lithium niobite (LiNbO2), biaxially strained by -0.5% in the (11-20) plane by PBEsol → E_strain 0.699 meV/atom, direction-averaged in-plane stress σ_ip (positive for tension) -1.876 GPa
PtFe5 (Cmmm) by EAM (force field) → lowest zone-center optical phonon frequency (negative if imaginary) 107.4 1/cm
γ-copper(I) bromide (F-43m), (001) plane strained biaxially by +3%, remaining dimensions unchanged by PET-OMAD-S (machine-learned potential) → E_strain 12.69 meV/atom, direction-averaged in-plane stress σ_ip (positive for tension) 2.897 GPa
ZrWMo2N4 (P2/m), -2% biaxial strain in the (010) plane by PBE → V/N 10.4 Å^3/atom
FePt2Ni (Pmmm), -2.4% uniaxial strain along [001] by PBE → DOS within ~0.2 eV of E_F 1.009 states/eV per atom, ⟨v_F⟩ 3.251 10⁵ m/s, DOS spin polarization near E_F -41.60 %, highest spin moment of any atom 3.017 Bohr magnetons
Cu2InGaO4 (P2/m), -3% strain along [100], no Poisson relaxation by LDA → lowest zone-center optical phonon frequency (negative if imaginary) 40.76 1/cm
Ta2MoVC4 (R-3m) by PET-OMAD-S (machine-learned potential) → polycrystalline shear modulus in the Voigt-Reuss-Hill approximation 161.9 GPa, Young's modulus (Voigt–Reuss–Hill average) 413.0 GPa, elastic tensor component C11 513.7 GPa, elastic tensor component C12 186.3 GPa, elastic tensor component C13 224.5 GPa, elastic tensor component C33 461.6 GPa
MnP-type nickel monosilicide, under uniaxial strain of +1.2% in the [001] direction by PBE (remark: without LO-TO splitting) → top zone-centre optical mode 399 1/cm [measured: NiSi (Pnma): highest zone-centre phonon = 398 cm⁻¹ (film, Raman scattering at room temperature)]
SnTiO2Se (Pmm2) by LDA → ΔE_f -1.79 eV atom⁻¹
HfTi2O6 (C222), at 4 gigapascals by LDA → calculated band gap 3.81 eV
VTiCN (R3m), under uniaxial strain of +2.4% in the [0001] direction by GFN1-xTB (tight binding) → V/N 8.9 Å^3/atom
ScSiGeNbO8 (I-4m2) by LDA → calculated band gap 3.23 eV
L12 Fe3Pd (Pm-3m) by revPBE → ΔE_f 0.04 eV atom⁻¹
Co3Al2GeO8 (Imm2), under uniaxial strain of -2.25% in the [100] direction by PBE → highest spin moment of any atom 2.422 Bohr magnetons
θ-alumina, biaxially strained by -2% in the (001) plane by SevenNet-0+D3(BJ) (machine-learned potential) → E_strain 7.977 meV/atom, direction-averaged in-plane stress σ_ip (positive for tension) -6.643 GPa
manganese sulfide (MnS) (I-4m2), biaxially strained by -0.75% in the (001) plane by PBE → V/N 20.5 Å^3/atom [measured: unstrained MnS (F-43m): volume = 21.95 Å³/atom (diffraction)]